Simulation summary

Rh2Sb (Fm-3m) by MACE-MPA-0 (machine-learned potential) -> G_Hill 48.42 GPa, VRH Young's modulus 130.9 GPa, elastic stiffness c11 220.7 GPa, elastic stiffness c12 110.6 GPa, elastic stiffness c44 44.44 GPa, νH 0.352
TlAlPAs (P3m1) by RPBE (remark: doubtful) -> G_Hill 25.77 GPa, VRH Young's modulus 66.21 GPa, elastic stiffness c11 85.73 GPa, elastic stiffness c12 39.79 GPa, elastic stiffness c13 24.72 GPa, elastic stiffness c33 111.1 GPa
Al3NPAs (P3m1) by PET-OMAD-S (machine-learned potential) -> G_Hill 36.09 GPa, VRH Young's modulus 95.60 GPa, elastic stiffness c11 127.6 GPa, elastic stiffness c12 66.44 GPa, elastic stiffness c13 58.46 GPa, elastic stiffness c33 208.4 GPa
ZnO (zinc(II) oxide) by SevenNet-l3i5+D3(BJ) (machine-learned potential) -> G_Hill 37.18 GPa, VRH Young's modulus 102.3 GPa, elastic stiffness c11 191.0 GPa, elastic stiffness c12 121.2 GPa, elastic stiffness c13 104.1 GPa, elastic stiffness c33 199.3 GPa; vs observed: shear modulus 45.6 GPa (polycrystal, 298 K), Young's modulus 123.5 GPa (ceramic, pore-free), C11 209.7 GPa (single crystal, 300 K), C12 121 GPa (wurtzite), C13 104 GPa (zincite, single crystal, 298 K), C33 210.9 GPa (single crystal)
Zr6CoZn (Pm-3) by SevenNet-0 (machine-learned potential) -> G_Hill 16.01 GPa, VRH Young's modulus 45.26 GPa, elastic stiffness c11 112.9 GPa, elastic stiffness c12 73.80 GPa, elastic stiffness c44 14.00 GPa
Cd2SeS (P-4m2) by rev-vdW-DF2 -> G_Hill 14.45 GPa, VRH Young's modulus 39.63 GPa, elastic stiffness c11 75.86 GPa, elastic stiffness c12 32.63 GPa, elastic stiffness c13 46.00 GPa
MoSSe (P3m1) by optB88-vdW -> G_Hill 30.25 GPa, VRH Young's modulus 75.26 GPa, elastic stiffness c11 154.6 GPa, elastic stiffness c12 6.65 GPa, elastic stiffness c13 30.45 GPa, elastic stiffness c33 47.84 GPa
TiMo3CN3 (P3m1) by PET-OMAD-S (machine-learned potential) -> G_Hill 197.0 GPa, VRH Young's modulus 489.9 GPa, elastic stiffness c11 543.5 GPa, elastic stiffness c12 170.1 GPa, elastic stiffness c13 195.1 GPa, elastic stiffness c33 676.1 GPa
Ca4ZrO6 (R-3c) by SevenNet-l3i5 (machine-learned potential) -> G_Hill 38.67 GPa, VRH Young's modulus 100.8 GPa, elastic stiffness c11 118.2 GPa, elastic stiffness c12 68.34 GPa, elastic stiffness c13 44.26 GPa, elastic stiffness c33 238.5 GPa
HgBeS2 (P63mc) by PBEsol -> G_Hill 28.99 GPa, VRH Young's modulus 76.41 GPa, elastic stiffness c11 92.14 GPa, elastic stiffness c12 45.70 GPa, elastic stiffness c13 50.09 GPa
KLaZr2O6 (Pmm2) by MACE-MPA-0 (machine-learned potential) -> G_Hill 61.94 GPa, VRH Young's modulus 160.6 GPa, νH 0.296, polycrystalline longitudinal sound velocity 6.451 km s⁻¹, transverse wave speed cT in a polycrystalline solid 3.472 km s⁻¹, Debye temperature from elastic wave velocities 470.6 K
CaPbPt3O8 (R3m) by SevenNet-0 (machine-learned potential) -> G_Hill 37.89 GPa, VRH Young's modulus 102.6 GPa, elastic stiffness c11 187.3 GPa, elastic stiffness c12 107.2 GPa, elastic stiffness c13 83.82 GPa, elastic stiffness c33 144.4 GPa